[PET-OMAD-S (machine-learned potential)] Pb₂GeSe₄ [P2₁/m]: E_f = -0.37 eV per atom
[rev-vdW-DF2] Ga4N2PSb [Cm]: E_f = 0.13 eV per atom
[rVV10] C₄H₉PO₄S [Pc], +1% [001] uniaxial strain (remark: doubtful): electron band mass = 3.50 m_0
[r2SCAN] Pt₃Si [C2/m], (001)-plane biaxial strain: +0.75%: DOS within ~0.2 eV of EF = 0.196 states/eV per atom, energy difference ΔE with respect to the unstrained lattice = 1.378 meV/atom, average in-plane stress (σxx + σyy)/2 (tensile > 0) = 1.941 GPa
[PBEsol+SOC] Ru₂PuSi₂ [Fmmm], +3.6% (001) biaxial strain, out-of-plane dimension fixed (remark: not the ground state): DOS within ~0.4 eV of EF = 1.488 states/eV per atom, maximum local spin moment = 4.489 Bohr magnetons, magnitude of the largest atomic orbital magnetic moment = 2.824 Bohr magnetons
[r2SCAN+D3(BJ)] C₂HgN₂ [I4̄2d], under 4 GPa: hole effective mass (harmonic mean over directions) = 2.416 m_0
[r2SCAN-L] Ge2SeTe [Cm]: photon energy at which the absorption coefficient reaches 10 μm⁻¹ = 1.378 eV, power reflection coefficient at 589 nm = 51.02 %, n(589 nm) = 5.243, optical extinction coefficient at a wavelength of 589 nm = 1.961, n(193 nm) = 0.905, optical extinction coefficient at a wavelength of 193 nm = 2.071
[PBEsol] FeBe₅ [F4̄3m], +3% [001] uniaxial strain: calculated bandgap = 0.00 eV
[TASK] YOBr [P4/nmm]: calculated minimum direct band gap = 6.546 eV
[PET-MAD-S 1.6 (machine-learned potential)] AgVO3 [R-3]: atomic volume = 11.9 Å3/atom [measured: AgVO3 (C2/c): volume = 14.08 Å³/atom (diffraction)]
[PET-MAD-S 1.6 (machine-learned potential)] Ti3VSiC2 [Cmcm]: min. optical phonon freq. at Γ (imag. as negative) = 148.6 cm-1
[WC] AlTaTi₂ [P4/mmm] (remark: without LO-TO splitting): highest-frequency Γ mode without LO–TO splitting = 301 cm-1
[LDA] TaBa₃Se₆ [C2/m]: E_f = -1.45 eV per atom
[PBEsol] GaNiW [Cmmm]: E_f = -0.01 eV per atom
[LDA] In₃AuP₂Te₂ [P4̄m2]: min. optical phonon freq. at Γ (imag. as negative) = 14.52 cm-1
[r2SCAN] BeSiP₂ [Amm2]: incompressibility = 96 GPa
[PBEsol] B₅N₂P₂Sb [R3m]: atomic volume = 10.4 Å3/atom
[MACE-MPA-0 (machine-learned potential)] Pd₂MnSc [P4/mmm]: Hill shear modulus = 39.65 GPa, polycrystalline Young's modulus (Hill) = 107.3 GPa, elastic tensor component C11 = 177.5 GPa, elastic tensor component C12 = 73.49 GPa, elastic tensor component C13 = 115.5 GPa, elastic tensor component C33 = 136.1 GPa
[PBEsol] InCd₂AgSe₄ [Cm]: E_f = -0.45 eV per atom
[LDA] SnTe [Pnma]: photon energy at which the absorption coefficient reaches 10 μm⁻¹ = 1.046 eV, power reflection coefficient at 589 nm = 58.18 %, n(589 nm) = 4.602, optical extinction coefficient at a wavelength of 589 nm = 3.554, n(193 nm) = 0.881, optical extinction coefficient at a wavelength of 193 nm = 1.843 [measured: SnTe (Fm-3m): refractive index = 6.5 (at 1000 nm, 298 K)]
[rSCAN] Sn₂In₇ [P3̄1m] (remark: doubtful: it includes the strain energy of another functional's geometry): E_f = 0.06 eV per atom
[PBEsol] Co₂Ru₃ [I4/mmm], +1.2% [001] uniaxial strain: energy difference ΔE with respect to the unstrained lattice = 1.390 meV/atom, uniaxial stress (tension positive) = 3.356 GPa
[PET-OMat-S+D3(BJ) (machine-learned potential)] AlIrVLi [F4̄3m]: Hill shear modulus = 93.72 GPa, polycrystalline Young's modulus (Hill) = 238.9 GPa, elastic tensor component C11 = 252.1 GPa, elastic tensor component C12 = 139.2 GPa, elastic tensor component C44 = 131.6 GPa, νH = 0.275
[HSE06] Ga₂Al₂CoFe₂ [Fmmm], -4.5% (001) biaxial strain, out-of-plane dimension fixed: DOS within ~0.2 eV of EF = 0.164 states/eV per atom